{"formula": "LaMg2Ni9", "sg": "R-3m", "xc": "PET-OMat-S (machine-learned potential)", "formation energy per atom [eV/atom]": -0.25}
{"formula": "AlIn2Lu", "sg": "P4/mmm", "case": "keeping the LuIn2Ga lattice", "xc": "PW91", "B0 [GPa]": 58}
{"formula": "AsBiCaMg2", "sg": "P3m1", "xc": "PET-OMat-S+D3(BJ) (machine-learned potential)", "formation energy per atom [eV/atom]": -0.70}
{"formula": "Be5O6Zn", "sg": "Cm", "xc": "SevenNet-0+D3(BJ) (machine-learned potential)", "lowest optical phonon frequency at Γ (imaginary shown as negative) [cm^-1]": 129.9}
{"formula": "Sc5InN6", "sg": "P2/m", "xc": "DFT-r2SCAN", "volume [Å³ per atom]": 11.6}
{"formula": "Pb2SeTe", "sg": "Pm", "case": "-3% (010) biaxial strain", "xc": "DFT-r2SCAN", "hole effective mass mh* harmonically averaged over directions [m_0]": 0.113, "mean in-plane normal stress in the tension-positive convention [GPa]": -2.801}
{"formula": "CdH2O2", "case": "two-dimensional (2D) nanosheet", "xc": "DFT-r2SCAN", "ionization energy [eV]": 4.67}
{"formula": "MoO6W", "sg": "Amm2", "case": "+1% (001) biaxial strain", "xc": "DFT-PBEsol", "lowest optical phonon frequency at Γ (imaginary shown as negative) [cm^-1]": -127.0}
{"formula": "N8Si3Zr3", "sg": "P-6", "xc": "HSE06@PBE", "calculated band-gap energy [eV]": 3.28}
{"formula": "CdO4Zn3", "sg": "Cm", "xc": "MACE-MPA-0 (machine-learned potential)", "G_VRH [GPa]": 31.45, "isotropic Young's modulus in the Voigt–Reuss–Hill (VRH) scheme [GPa]": 86.38, "Poisson's ratio (Hill)": 0.373, "longitudinal wave speed cL in a polycrystal [km s⁻¹]": 5.204, "polycrystalline shear wave velocity [km s⁻¹]": 2.339, "Debye temperature from elastic constants [K]": 330.2}
{"formula": "CdHgS2", "sg": "P3m1", "case": "+1.5% (0001) biaxial strain, out-of-plane dimension fixed", "xc": "PBE0@PBE", "calculated lowest direct bandgap [eV]": 1.802}
{"formula": "nitinol (TiNi)", "sg": "P-6m2", "case": "under 7.5 GPa pressure", "xc": "DFT-PBEsol", "volume [Å³ per atom]": 12.5, "expt.": "TiNi (P21/m) at ambient pressure: volume 13.64 Å³/atom (diffraction)"}
{"formula": "elpasolite BiCs2F6Na", "sg": "Fm-3m", "xc": "PBE+U", "remark": "without LO-TO splitting", "highest optical phonon frequency at Γ [cm^-1]": 452}
{"formula": "BaOSSr", "sg": "R3m", "xc": "DFT-PBE", "unit-cell parameter a [angstrom]": 4.106, "c [angstrom]": 20.44, "ρ_calc [g/cm3]": 4.557, "mean nearest-neighbor separation [angstrom]": 2.838}
{"formula": "AlGa5N5P", "sg": "Cm", "case": "+0.5% [010] uniaxial strain", "xc": "DFT (LDA)", "calculated band-gap energy [eV]": 0.00}
{"formula": "tetragonal lead titanate", "case": "-3.6% (001) biaxial strain, out-of-plane dimension fixed", "xc": "DFT-HSE06", "calculated band-gap energy [eV]": 2.68}
{"formula": "HfO6TiZr", "sg": "Imm2", "xc": "DFT-r2SCAN", "formation energy per atom [eV/atom]": -3.53}
{"formula": "cubic LaAlO3", "sg": "Pm-3m", "xc": "PBE+D4+SOC", "volume [Å³ per atom]": 10.8, "expt.": "volume 11.08 Å³/atom (diffraction)"}
{"formula": "sodium bismuth sulfide (NaBiS2)", "sg": "R-3m", "case": "+2.25% (0001) biaxial strain", "xc": "DFT-PBEsol", "calculated lowest direct bandgap [eV]": 1.382, "expt.": "NaBiS2 (alloy, Fm-3m): band gap 1.4 eV (nanostructure, optical absorption)"}
{"formula": "Al2NP", "sg": "P3m1", "case": "+1% (0001) biaxial strain, out-of-plane dimension fixed", "xc": "DFT-HSE06", "calculated band-gap energy [eV]": 0.24}
{"formula": "Al", "sg": "Fm-3m", "case": "at 3 GPa", "xc": "DFT-PBE", "electronic density of states near the Fermi level (within about 0.2 eV) [states/eV per atom]": 0.377, "⟨vF⟩ [10⁵ m/s]": 14.85}
{"formula": "CsI", "sg": "Pm-3m", "case": "on the lattice of TlI", "xc": "GW (G0W0 from PBE)", "calculated band-gap energy [eV]": 5.59, "expt.": "unstrained CsI (phase not stated): band gap 6.2 eV (Tl-activated, approximate)"}
{"formula": "Al6Mn4O16W", "sg": "I-4", "xc": "DFT-r2SCAN", "calculated lowest unoccupied minus highest occupied band energy on the Brillouin-zone sampling grid (can exceed the band gap, 0 if smaller than 0.1 eV) [eV]": 2.82}
{"formula": "GeNiTi half-Heusler", "xc": "TASK", "average electron effective mass [m_0]": 0.94}
{"formula": "molybdenum (Mo)", "case": "+0.8% (001) biaxial strain", "xc": "DFT-PBE", "calculated band-gap energy [eV]": 0.00, "expt.": "unstrained Mo (Im-3m): band gap 0 eV (a metal, no gap)"}
{"formula": "BrI2Tl3", "sg": "P-6m2", "xc": "DFT-PBEsol", "hole effective mass mh* harmonically averaged over directions [m_0]": 0.288}
{"formula": "TiSiC2", "sg": "P-6m2", "xc": "DFT (LDA)", "formation energy per atom [eV/atom]": 0.27}
{"formula": "Ge2SnZr", "sg": "P-4m2", "xc": "RPBE", "remark": "doubtful", "electronic density of states near the Fermi level (within about 0.2 eV) [states/eV per atom]": 0.184}
{"formula": "AuO2", "sg": "Cmcm", "xc": "DFT-PBEsol", "electronic density of states near the Fermi level (within about 0.2 eV) [states/eV per atom]": 0.766}
{"formula": "Al2Cu5Rh", "sg": "R-3m", "xc": "DFT-PBEsol", "electronic density of states near the Fermi level (within about 0.2 eV) [states/eV per atom]": 0.310}
{"formula": "CdHg3STe3", "sg": "Pmm2", "case": "uniaxially strained by +2.25% along [100], zero transverse strain", "xc": "DFT-PBE", "lowest optical phonon frequency at Γ (imaginary shown as negative) [cm^-1]": 11.03}
{"formula": "antiperovskite AlNTi3", "case": "-0.75% (001) biaxial strain", "xc": "MACE-MPA-0 (machine-learned potential)", "strain energy [meV atom⁻¹]": 1.394, "mean in-plane normal stress in the tension-positive convention [GPa]": -2.157}